Calculated properties

Mg2Sb2O7 in C2/m was studied in SevenNet-0 (machine-learned potential), where its G_VRH equals 33.04 GPa, its polycrystalline Young's modulus (Hill) equals 87.45 GPa, its νH equals 0.324, its longitudinal sound speed in the polycrystalline material equals 5.444 km/s, its transverse elastic wave velocity in the polycrystal equals 2.780 km/s and its elastic-constant Debye temperature TD equals 382.3 K. Within r2SCAN+rVV10, MnSb2F12 in P-1 is found to have a volume of 13.1 Å3/atom. Measurements on it find a volume of 14.37 Å³/atom (diffraction). Sc₃YGaN₅ in R3m was studied in PET-MAD-S 1.6 (machine-learned potential) (remark: without LO-TO splitting), where its highest phonon wavenumber at q = 0 (without LO–TO splitting) equals 661 1/cm. WMoN2 in P3m1 (+2% biaxial strain in the (10-10) plane) was studied in revPBE, where its mean density of states in a window of roughly ±0.2 eV centred on EF equals 0.706 states/eV per atom, its energy difference ΔE with respect to the unstrained lattice equals 13.09 meV per atom and its mean biaxial stress (tension positive) equals 8.576 GPa.